Computed values

HSE06 gives MnCo3Pt2Ni2 (P-4m2) (at 16 GPa) a net moment of 1.51 μB per atom. PBEsol predicts that Rh2Co (C2/m) (-0.75% uniaxial strain along [010]) has a density of states within about 0.2 eV of the Fermi level of 1.396 states/eV per atom, a spin polarisation near the Fermi level of 11.34 %, a largest spin moment on one atom of 1.853 μB, an energy relative to the unstrained cell of 0.862 meV/atom and a uniaxial stress, positive in tension of -2.815 GPa. WC gives VAu6Ni (P4/mmm) a calculated band gap of 0.00 eV. HSE06 predicts that zinc-blende ZnSe (started as zinc blende) (remark: doubtful: it includes the strain energy of another functional's geometry) has an energy of formation of -0.87 eV per atom. As measured, it has a formation enthalpy of -170.3 kJ/mol. rSCAN predicts that RuZrNbN2 (R3m) (-1% uniaxial strain along [0001]) has a density of states within about 0.2 eV of the Fermi level of 0.560 states/eV per atom. vdW-DF gives CaH2S2 (P-3m1) an elastic constant C33 of 22.15 GPa, an elastic constant C44 of 10.15 GPa and a Poisson's ratio (Hill average) of 0.285. SCAN+rVV10 predicts that C10H6Cl2N2S2 (P-1) (remark: doubtful) has a hole mass (harmonic mean over directions) of 5.814 m_e. LDA gives Xe (Im-3m) (at 3 GPa) a calculated band gap of 5.83 eV. Measurements on Xe (solid) find a band gap of 9.3 eV (solid, at zero pressure). PBEsol gives MgNbFeAl (F-43m) a volume of 14.3 Å³ per atom. r2SCAN gives Sc4CGa2 (I4/mmm) a volume of 19.3 Å³ per atom. BLYP predicts that beta-Li3N (P6_3/mmc) (+4.5% shear strain between [11-20] and [1-100]) has a hole mass (harmonic mean over directions) of 0.991 m_e, an energy relative to the unstrained cell of 1.807 meV/atom and a shear stress of 1.352 GPa. HSE06+D3(BJ) gives ScAs3Se4Te2 (Cm) a calculated smallest direct gap of 0.955 eV. HSE06 predicts that InAl3BP5 (Cm) (remark: doubtful) has a mean electron mass of 0.42 electron masses. r2SCAN gives Hf3ZrBi2P2 (P3m1) a lattice constant a of 3.846 Å, a lattice constant c of 13.39 Å, a density of 10.71 g/cm³ and a mean distance to the nearest neighbour of 2.684 Å. MACE-MPA-0 (machine-learned potential) predicts that IrMn (P4/mmm) (+2.4% shear strain between [110] and [001]) has an energy relative to the unstrained cell of 3.983 meV/atom and a shear stress of 3.889 GPa. MACE-MPA-0 (machine-learned potential) gives HfTi2P4 (Immm) a lowest optical phonon at the zone centre (negative if imaginary) of 71.72 cm⁻¹. PET-OMat-S (machine-learned potential) predicts that Ta2Ga (I4/mmm) (on the lattice of Ta2Cd) has a shear modulus (Hill average) of 56.53 GPa, a Young's modulus (Hill average) of 144.2 GPa, an elastic constant C11 of 170.5 GPa, an elastic constant C12 of 123.6 GPa, an elastic constant C13 of 49.70 GPa and an elastic constant C33 of 185.9 GPa. PBEsol gives CoGe2 (P4_2/mnm) a bulk modulus of 123 GPa. PET-OMAD-S (machine-learned potential) predicts that NaHg (R-3m) has an energy of formation of -0.17 eV per atom. In the lab, NaHg (Cmcm) shows a formation enthalpy of -42.6 kJ/mol (298 K). evGW0@r2SCAN predicts that Na2ZnSnSe4 (I-42m) (at 1 GPa) has a calculated smallest direct gap of 3.277 eV. LAK gives Mg5HgS4Se2 (P3m1) (-4.5% biaxial strain in the (11-20) plane) a mean electron mass of 0.28 electron masses. r2SCAN gives BaMnOsO6 (P312) (-4.5% biaxial strain in the (0001) plane, other dimensions held) a net moment of 0.56 μB per atom. HSE06+D3 gives C10H8BCl2N2 (P-1) (at 2 GPa) a longest distance from N to its first shell of neighbours of 1.510 Å and a change in volume of -11.11 %. HSE06 gives CoPdS2 (P-6m2) an energy of formation of -0.12 eV per atom. PET-OMat-S (machine-learned potential) predicts that Y2Co4In3 (P-3m1) has a bulk modulus of 92 GPa. r2SCAN gives SrCaHf2O6 (P4/mmm) (on the lattice of SrPbHf2O6) a mean electron mass of 0.50 electron masses. MACE-MPA-0 (machine-learned potential) predicts that ZnPb3Se2Te2 (Cmmm) has a volume of 30.4 Å³ per atom. PBEsol+DMFT predicts that RuWO5 (Amm2) (+1.5% biaxial strain in the (100) plane) has a largest lasting moment of a d shell in the paramagnet of 0.184 μB, a largest instantaneous moment of a d shell of 1.547 μB and a mass enhancement of the quasiparticles of 1.188. N12 gives CaTiF5 (C2/c) a volume of 14.6 Å³ per atom. As measured, it has a volume of 14.94 Å³/atom (293 K, diffraction). r2SCAN gives Ca2Hf2ZrO8 (C2/m) an energy of formation of -3.69 eV per atom. MS0 gives Pd5ZnBi (P4/mmm) (+3% biaxial strain in the (001) plane) a calculated band gap of 0.00 eV. PBEsol predicts that Ta3IrNi3Si5 (R3m) has an energy of formation of -0.36 eV per atom.